At the DFT (r2SCAN) level, the (11-20) facet of sodium ytterbium sulfide NaYbS2 (R-3m, no. 166) (film 5.8 angstroms in thickness) (remark: 4f levels left out) shows a CBM depth below vacuum of 2.61 eV.

At the r2SCAN+D4 level, an ordered Hg0.5Zn0.5Te(11-20) slab (R3m, no. 160) (film 8.9 angstroms in thickness) shows a CBM depth below vacuum of 3.90 eV.

According to MS2, a 2D slab of ordered Sn0.75Ge0.25S0.25Se1.75 (Pm, no. 6) (2-layer stack) (remark: doubtful) has a CBM depth below vacuum of 5.48 eV.

According to vdW-DF-C09, a film with its surfaces parallel to the (11-20) planes of lithium gallium telluride (about 11 Å thick, orientation given in the ordered crystal's axes, with selenium in place of the outermost tellurium) has a CBM depth below vacuum of 4.40 eV.

According to DFT (PBEsol), a zinc telluride(10-10) slab (P6_3mc, no. 186) (film 11.1 angstroms in thickness) has a CBM depth below vacuum of 3.82 eV. Experiment gives ZnTe (cubic, F-43m) an electron affinity of 3.53 eV (298 K).

According to DFT (PBE), the (100) surface of β-Ga2O3 (C2/m) (11.9 Å film) has a CBM depth below vacuum of 4.77 eV. In experiments on it, the electron affinity is 4 eV (single crystal, (100) face, photoemission spectroscopy).

At the r2SCAN+D3(BJ) level, a 2D slab of β-gallium selenide (3-layer stack) shows a CBM depth below vacuum of 3.71 eV. In the lab, GaSe (phase not stated) shows an electron affinity of 3.35 eV.

At the r2SCAN+rVV10 level, a sheet of 3R-WS2 (R3m) (1 layer) shows a CBM depth below vacuum of 3.86 eV.

According to HSE06@PBE, the (100) facet of tantalum niobium oxide TaNbO5 (Pmn2_1, no. 31) (film 9.6 angstroms in thickness) has a CBM depth below vacuum of 3.36 eV.

According to DFT (PBE), the (100) facet of low cristobalite (silica) (film 5.1 angstroms in thickness) has a CBM depth below vacuum of 2.93 eV. Experimentally, SiO2 (phase not stated) has an electron affinity of 0.9 eV.

At the r2SCANh level, a BaBiO2Cl(100) slab (Cmcm, no. 63) (film 8.7 angstroms in thickness) shows a CBM depth below vacuum of 2.43 eV.

According to DFT (PBE), the (010) facet of indium gallium sulfide InGaS3 (Cm, no. 8) (film 3.8 angstroms in thickness) has a CBM depth below vacuum of 3.94 eV.

At the SCAN level, a ZB indium phosphide(110) slab (film 10.5 angstroms in thickness) shows a CBM depth below vacuum of 4.11 eV. Experiment gives the (110) surface of InP (F-43m) an electron affinity of 4.4 eV ((110) face, derived from the photoelectric threshold).

According to DFT (r2SCAN), a SC16 gallium arsenide(001) slab (Pa-3, no. 205) (film 10.6 angstroms in thickness) has a CBM depth below vacuum of 4.14 eV. In experiments on GaAs (cubic, F-43m), the electron affinity is 4.07 eV.

At the HSE06@PBE level, a (10-10) film of GaN (about 11 Å thick) shows a CBM depth below vacuum of 3.88 eV.

At the DFT (LDA) level, a 2D slab of indium aluminum telluride InAlTe3 (Cm, no. 8) (1 monolayer) shows a CBM depth below vacuum of 5.12 eV.

According to PBE+D3, a 2D slab of ordered In0.5Ga0.5Se0.5Te0.5 (P3m1, no. 156) (2-layer stack) (remark: doubtful) has a CBM depth below vacuum of 4.06 eV.

At the DFT (PBE) level, the (010) surface of Ga3Al3As3Bi2Sb (Cm) (6.4 Å film) shows a CBM depth below vacuum of 4.59 eV.

At the B3LYP level, a Cs2TiBrICl4(100) slab (I4mm, no. 107) (film 3.7 angstroms in thickness) shows a CBM depth below vacuum of 3.88 eV.

According to DFT (LDA), an ordered Cd0.5Hg0.5Te(11-20) slab (P3m1, no. 156) (film 4.5 angstroms in thickness) has a CBM depth below vacuum of 3.62 eV.

According to DFT (PBEsol), a BaClBr(100) slab (P4/nmm, no. 129) (film 7.4 angstroms in thickness) has a CBM depth below vacuum of 2.71 eV.

According to DFT (LDA), a 2D slab of ordered In0.5Ga0.5Se (P3m1, no. 156) (1 monolayer) (remark: doubtful) has a CBM depth below vacuum of 4.52 eV.

According to DFT (PBEsol), the (110) surface of Sn2S3Te (Imm2) (5.4 Å film) has a CBM depth below vacuum of 4.72 eV.

According to HSE06@PBE, an ordered In0.5Al0.5P0.5As0.5(11-20) slab (P3m1, no. 156) (film 6.2 angstroms in thickness) has a CBM depth below vacuum of 4.26 eV.

At the DFT (LDA) level, an O3-NaScO2(11-20) slab (film 9.4 angstroms in thickness) shows a CBM depth below vacuum of 1.76 eV.

At the PBE0@PBE level, a ferroelectric orthorhombic zirconium dioxide(100) slab (film 7.9 angstroms in thickness) shows a CBM depth below vacuum of 2.68 eV. Measurements on ZrO2 (phase not stated) find an electron affinity of 2.5 eV.

At the DFT (PBE) level, an ordered Ge0.5Si0.5O2(100) slab (P2_1, no. 4) (film 8.8 angstroms in thickness) shows a CBM depth below vacuum of 5.63 eV.

At the DFT (r2SCAN) level, the (11-20) facet of barium silver arsenide BaAgAs (P6_3/mmc, no. 194) (film 11.4 angstroms in thickness) shows a CBM depth below vacuum of 3.22 eV.

At the PBE+D3(BJ) level, a tetragonal gamma-lithium aluminum oxide(001) slab (film 6.3 angstroms in thickness) shows a CBM depth below vacuum of 2.48 eV.

According to HSE06@PBE, a 2D slab of In2SSe2 (Cm, no. 8) (2-layer stack) (remark: doubtful) has a CBM depth below vacuum of 5.35 eV.

According to DFT (PBEsol), a silver metagermanate(100) slab (Pmmn, no. 59) (film 6.1 angstroms in thickness) has a CBM depth below vacuum of 5.29 eV.

At the DFT (PBEsol) level, an ordered Mg0.5Zn0.5O(110) slab (P4/mmm, no. 123) (film 4.2 angstroms in thickness) shows a CBM depth below vacuum of 3.35 eV.